1. hcp Zn in P63/mmc, at 6 GPa: PBEsol a 2.575 Å, cell parameter along the c axis 4.658 Å, ρ 8.119 g/cm³, mean NN distance 2.575 Å, minimum distance from Zn to its nearest neighbors 2.575 Å, longest Zn–neighbour distance in the first coordination sphere 2.763 Å; vs experimental value: Zn (P63/mmc) at ambient pressure: density 7.133 g/cm³ (at STP); Zn (hcp, P63/mmc) at ambient pressure: a = 2.664, c = 4.945 Å
2. HgMnF3 in Cmcm, orthorhombic: PBE+U a 3.056 Å, unit-cell parameter b 14.12 Å, cell parameter along the c axis 7.861 Å
3. HgMnS2 in Cm, monoclinic, -2.4% biaxial strain in the (001) plane: PBE a 6.803 Å, unit-cell parameter b 3.993 Å, cell parameter along the c axis 6.837 Å, ρ 5.716 g/cm³, mean NN distance 2.412 Å, minimum distance from S to its nearest neighbors 2.361 Å
4. CrTi3ZrN5 in I4mm, tetragonal: PBEsol a 3.032 Å, cell parameter along the c axis 21.24 Å, ρ 6.069 g/cm³, mean NN distance 2.056 Å
5. PdCoSi4 in P4/mmm, tetragonal, +1.5% biaxial strain in the (001) plane: PBEsol a 3.842 Å, cell parameter along the c axis 5.728 Å, ρ 5.453 g/cm³, mean NN distance 2.347 Å, minimum distance from Co to its nearest neighbors 2.321 Å, longest Co–neighbour distance in the first coordination sphere 2.321 Å
6. ZrTi7N4 in Cm, monoclinic, -1% biaxial strain in the (001) plane: PBEsol a 9.842 Å, unit-cell parameter b 6.023 Å, cell parameter along the c axis 5.023 Å, ρ 5.381 g/cm³, mean NN distance 2.057 Å, minimum distance from Zr to its nearest neighbors 2.172 Å
7. Fe6Co5Ni in Pmmm, orthorhombic, +1.6% uniaxial strain along [010]: PBE a 2.830 Å, unit-cell parameter b 5.782 Å, cell parameter along the c axis 8.472 Å, ρ 8.247 g/cm³, mean NN distance 2.462 Å, minimum distance from Co to its nearest neighbors 2.458 Å
8. BaH2GeO4 in I-42d, tetragonal, at 6 GPa: r2SCAN a 7.440 Å, cell parameter along the c axis 6.873 Å, ρ 4.818 g/cm³, mean NN distance 1.452 Å, mean Ba-site bond distance (CN = 8) 2.722 Å
9. YSc2In3N6 in C2/m, monoclinic, +1% biaxial strain in the (010) plane: PBEsol a 14.47 Å, unit-cell parameter b 3.277 Å, cell parameter along the c axis 6.524 Å, ρ 6.713 g/cm³, mean NN distance 2.276 Å, minimum distance from Y to its nearest neighbors 2.330 Å
10. CuGaCl4 in C2/m, monoclinic: PBE+D3(BJ) a 11.67 Å, unit-cell parameter b 3.549 Å, cell parameter along the c axis 6.222 Å, ρ 3.612 g/cm³, mean NN distance 2.401 Å, β (conventional cell) 101.1 deg
11. In3GaP2As2 in Cm, monoclinic: PBE a 13.96 Å, unit-cell parameter b 4.205 Å, cell parameter along the c axis 7.323 Å, ρ 4.910 g/cm³, mean NN distance 2.522 Å, β (conventional cell) 99.97 deg
12. CdSn2CuO4 in Pmm2, at 6 GPa: r2SCAN+D3(BJ) a 5.358 Å, unit-cell parameter b 5.392 Å, cell parameter along the c axis 3.937 Å, ρ 6.968 g/cm³, mean NN distance 2.026 Å, mean Cu-site bond distance (CN = 4) 1.925 Å
13. orthorhombic MgSiN2 in Pna21, orthorhombic, -0.8% biaxial strain in the (001) plane: PBE a 5.266 Å, unit-cell parameter b 6.443 Å, cell parameter along the c axis 5.050 Å, ρ 3.117 g/cm³, mean NN distance 1.830 Å, minimum distance from Mg to its nearest neighbors 2.073 Å; vs experimental value: MgSiN2 (Pna21): a = 5.271, b = 6.469, c = 4.984 Å (10 K, time-of-flight neutron powder diffraction, on the paper's own axes); unstrained MgSiN2 (Pna21): density 3.12 g/cm³ (X-ray density, X-ray powder diffraction)
14. Ta2NbMoC4 in C2/m, +0.75% biaxial strain in the (100) plane: PBEsol a 10.29 Å, unit-cell parameter b 3.142 Å, cell parameter along the c axis 5.464 Å, ρ 11.44 g/cm³, mean NN distance 2.196 Å, minimum distance from Mo to its nearest neighbors 2.218 Å
15. ε-Ag2V4O11: PBE a 15.60 Å, unit-cell parameter b 3.556 Å, cell parameter along the c axis 9.573 Å, ρ 4.645 g/cm³, mean NN distance 1.793 Å, β (conventional cell) 126.7 deg; vs experimental value: a = 15.48, b = 3.582, c = 9.537 Å (on the paper's own axes)
16. InTaSe4 in P-6m2, hexagonal, at 2 GPa: r2SCAN+D3(BJ) a 3.522 Å, cell parameter along the c axis 12.57 Å, ρ 7.520 g/cm³, mean NN distance 2.658 Å, minimum distance from Se to its nearest neighbors 2.610 Å, longest Se–neighbour distance in the first coordination sphere 2.705 Å
17. CsSbF6 in R-3, rhombohedral: LDA a 7.568 Å, cell parameter along the c axis 7.738 Å, ρ 4.785 g/cm³, mean NN distance 2.032 Å; vs experimental value: a = 7.904, c = 8.261 Å (single crystal, single-crystal X-ray diffraction)
18. Ga5N2P2As in R3m, rhombohedral, +1% uniaxial strain along [0001]: PBE a 3.662 Å, cell parameter along the c axis 45.88 Å, ρ 4.802 g/cm³, mean NN distance 2.156 Å, minimum distance from Ga to its nearest neighbors 1.957 Å, longest Ga–neighbour distance in the first coordination sphere 2.486 Å
19. Hf2Zr2WC5 in R-3m, rhombohedral: PBEsol a 3.230 Å, cell parameter along the c axis 39.66 Å, ρ 10.89 g/cm³, mean NN distance 2.269 Å, minimum distance from Zr to its nearest neighbors 2.310 Å, longest Zr–neighbour distance in the first coordination sphere 2.323 Å
20. TiSiC2 in R3m, rhombohedral, -2% biaxial strain in the (0001) plane: PBEsol a 3.106 Å, cell parameter along the c axis 16.16 Å, ρ 3.688 g/cm³, mean NN distance 1.912 Å, minimum distance from Ti to its nearest neighbors 1.974 Å, longest Ti–neighbour distance in the first coordination sphere 2.074 Å
21. WMoN2 in P-3m1, trigonal, +0.5% biaxial strain in the (0001) plane: PBEsol a 2.846 Å, cell parameter along the c axis 5.678 Å, ρ 12.84 g/cm³, mean NN distance 2.169 Å, minimum distance from N to its nearest neighbors 2.167 Å, longest N–neighbour distance in the first coordination sphere 2.176 Å
22. tetragonal perovskite BaTiO3, -2.4% biaxial strain in the (001) plane: PBE a 3.900 Å, cell parameter along the c axis 4.488 Å, ρ 5.671 g/cm³, mean NN distance 2.066 Å, minimum distance from O to its nearest neighbors 1.799 Å, longest O–neighbour distance in the first coordination sphere 1.973 Å; vs experimental value: unstrained BaTiO3 (tetragonal, P4mm): a = 3.98, c = 4.018 Å, density 6000 kg/m³
23. MgZn4O5 in R3m, rhombohedral, at 5 GPa: PBEsol a 3.193 Å, cell parameter along the c axis 38.95 Å, ρ 5.300 g/cm³, mean NN distance 1.950 Å, minimum distance from Mg to its nearest neighbors 1.940 Å, longest Mg–neighbour distance in the first coordination sphere 1.951 Å
24. WMo3Se6Te2 in P3m1, trigonal, -1% uniaxial strain along [1-100]: rev-vdW-DF2 a 3.335 Å, cell parameter along the c axis 26.65 Å, ρ 7.719 g/cm³, mean NN distance 2.569 Å, minimum distance from Se to its nearest neighbors 2.534 Å, longest Se–neighbour distance in the first coordination sphere 2.558 Å